First-principles data

Task: estimate the DFT-HSE06 result for berlinite aluminum phosphate (P3$_1$21, No. 152).
Answer: volume 13.4 Å³ per atom
When AlPO4 (P3121) is measured, the volume is 12.86 Å³/atom (diffraction).

Task: estimate the DFT-PBE result for Zr$_5$Bi$_3$ (C2/c, No. 15).
Answer: rigidity modulus 23 GPa and Young modulus 64 GPa

Task: estimate the r2SCAN+rVV10 result for thallium oxychloride (P4/nmm, No. 129).
Answer: volumetric mass density 8.37 g/cm³, decomposition energy ΔE$_d$ (compound minus competing phases) 71 meV per atom, cohesive energy per atom 2.99 eV/atom and density of states at the Fermi level 0.07 per eV per atom

Q: What does DFT-r2SCAN give for Cr$_2$GeAsO$_8$ (Imm2, No. 44)?
A: The volumetric mass density is 5.57 g/cm³, the decomposition energy ΔE$_d$ (compound minus competing phases) is 6 meV per atom and the cohesive energy per atom is 4.93 eV/atom.

Task: estimate the r2SCAN+rVV10 result for TlAlSi2Te5 (P1).
Answer: net magnetization 0.00 μB/atom

Task: estimate the DFT-r2SCAN result for Cs$_2$PaF$_7$ (Pmmn, No. 59).
Answer: volume 23.0 Å³ per atom
Experiment gives Cs2PaF7 (C2/c) a volume of 18.07 Å³/atom (100 K, diffraction).

Q: What does r2SCANh give for LiYS$_2$ (Pmmn, No. 59)?
A: The theoretical direct band gap is 3.20 eV, the volumetric mass density is 3.21 g/cm³ and the decomposition energy ΔE$_d$ (compound minus competing phases) is 18 meV per atom.

Q: What does DFT-r2SCAN give for Ba2Ac3As4 (R-3m)?
A: The volume is 39.6 Å³ per atom.

Q: What does DFT-r2SCAN give for Na$_2$Ca$_2$Cu$_5$O$_{10}$ (C2/m, No. 12)?
A: The maximum local moment m$_{max}$ is 0.18 μB, the μ$_{0M}$ is 0.05 T, the magnitude of the spin polarisation P at the Fermi energy is 78 % and the E(lowest non-FM order) − E(FM) is 6 meV per magnetic atom.

Q: What does DFT-HSE06 give for BaYAgTe$_3$ (Cmcm, No. 63)?
A: The theoretical direct band gap is 1.70 eV.

Q: What does rev-vdW-DF2 give for γ-silver sulfide iodide?
A: The volumetric mass density is 6.92 g/cm³ and the decomposition energy ΔE$_d$ (compound minus competing phases) is 26 meV per atom.
Experiment gives Ag3SI (β, Pm-3m) a density of 6.86 g/cm³ (single crystal, measured density).

Task: estimate the DFT-PBE result for KIF$_2$ (R$\bar{3}$m, No. 166).
Answer: ΔE$_f$ -1.86 eV/atom

Q: What does DFT-r2SCAN give for FeBe$_3$ (Pm$\bar{3}$m, No. 221)?
A: The volumetric mass density is 4.03 g/cm³, the decomposition energy ΔE$_d$ (compound minus competing phases) is 12 meV per atom, the cohesive energy per atom is 4.18 eV/atom and the density of states at the Fermi level is 0.19 per eV per atom.

Task: estimate the r2SCAN+U result for Na$_3$Ni$_2$AlO$_6$ (C2, No. 5).
Answer: net magnetization 0.00 μB/atom

Q: What does r2SCAN+rVV10 give for ferric chloride (P$\bar{1}$, No. 2)?
A: The net magnetization is 0.00 μB/atom.

Task: estimate the DFT-r2SCAN result for SrFe2O4 (Cmc21).
Answer: volumetric mass density 4.45 g/cm³, decomposition energy ΔE$_d$ (compound minus competing phases) -26 meV per atom and cohesive energy per atom 5.38 eV/atom